Simulation summary

## Pd₃Ba₂ (Immm)
MACE-MPA-0 (machine-learned potential) results
mean atomic volume: 27 A^3/atom

## Co₂NiSi₂ (P3m1)
PET-OMat-S (machine-learned potential) results
mean atomic volume: 12 A^3/atom

## RuWTaTi (P4mm)
MACE-MPA-0 (machine-learned potential) results
mean atomic volume: 16 A^3/atom

## PbTiMg₂ (C2/m)
PBEsol results
mean atomic volume: 20 A^3/atom

## Cu₄BaAs₂ (Cmmm), (100) plane strained biaxially by -1.2%
HSE12s+SOC results
mean atomic volume: 19 A^3/atom
measured: unstrained Cu4BaAs2 (R-3m): volume 18.09 Å³/atom (diffraction)

## zirconium(IV) telluride (R3̄m), external pressure of 1.5 GPa
r2SCAN+D3(BJ)-ATM+SOC results
mean atomic volume: 30 A^3/atom

## SnHfS₂Te₂ (P3m1)
HSE06+D3(BJ) results
mean atomic volume: 25 A^3/atom

## Ga₃B₂P₅ (Imm2)
PBEsol results
mean atomic volume: 16 A^3/atom

## Ca5Pd (P-62m)
PBEsol results
mean atomic volume: 32 A^3/atom

## GaIn₃NAs₃ (R3m)
MS1 results
mean atomic volume: 24 A^3/atom

## VSn2S2Se4 (P3m1)
r2SCAN+rVV10 results
mean atomic volume: 24 A^3/atom

## KClF₆ (R3̄)
PBEsol results
remark: doubtful: two programs disagree under PBEsol
mean atomic volume: 15 A^3/atom

## Ca2HfNbN4 (P2/m)
MACE-MPA-0 (machine-learned potential) results
mean atomic volume: 13 A^3/atom

## InBa₂O₃Cl (P4/nmm)
r2SCAN results
mean atomic volume: 19 A^3/atom

## BaAu2 (P6/mmm)
PET-OMat-S (machine-learned potential) results
mean atomic volume: 29 A^3/atom
measured: volume 27.44 Å³/atom (diffraction)

## ordered Sn₀.₂₅Si₀.₂₅Ge₀.₅ (Pmm2), external pressure of 4.5 GPa
HSE06 results
mean atomic volume: 24 A^3/atom

## ordered Ti₂Mg₀.₇₅Cd₀.₂₅ (C2/m)
PET-MAD-S 1.6 (machine-learned potential) results
mean atomic volume: 19 A^3/atom

## Ni2Si3 (P63/mmc)
AM05 results
mean atomic volume: 13 A^3/atom

## α-silver aluminium oxide, uniaxial [11̄00] strain of -0.75%
PBEsol results
mean atomic volume: 11 A^3/atom
measured: unstrained AgAlO2 (P63/mmc): volume 11.09 Å³/atom (diffraction)

## HfSn₂GeP₄ (Cm)
r2SCAN results
mean atomic volume: 26 A^3/atom

## NiAu (P4/nmm)
r2SCAN+rVV10 results
mean atomic volume: 14 A^3/atom

## AuCuBa₂ (P6₃/mmc)
LDA results
mean atomic volume: 34 A^3/atom

## Ta₃Se₂ (I4/mmm)
rVV10 results
remark: doubtful
mean atomic volume: 20 A^3/atom

## Cu₂LaGe₂ (I4/mmm)
LDA+U results
mean atomic volume: 17 A^3/atom

## sanmartinite (zinc tungsten oxide)
SevenNet-0 (machine-learned potential) results
mean atomic volume: 12 A^3/atom
measured: volume 11.03 Å³/atom (diffraction)

## ordered CdS₀.₂Se₀.₈ (R3m)
r2SCAN+D3(BJ)-ATM+SOC results
mean atomic volume: 28 A^3/atom

## In₃Ag₂ (P3̄m1)
HSE06 results
mean atomic volume: 23 A^3/atom

## Sc₂Pd₂PBiO₂ (P4mm)
HSE06 results
mean atomic volume: 17 A^3/atom

## Pb₂Cs₂O₃ (R3̄m)
HSE06 results
mean atomic volume: 28 A^3/atom

## Co₉TiTa₂ (P3̄m1)
PBEsol results
mean atomic volume: 11 A^3/atom

## InTlH₂S₂ (P1̄)
HSE06+D3(BJ) results
mean atomic volume: 22 A^3/atom

## PdCuY₂ (Fm3̄m)
PBEsol results
mean atomic volume: 20 A^3/atom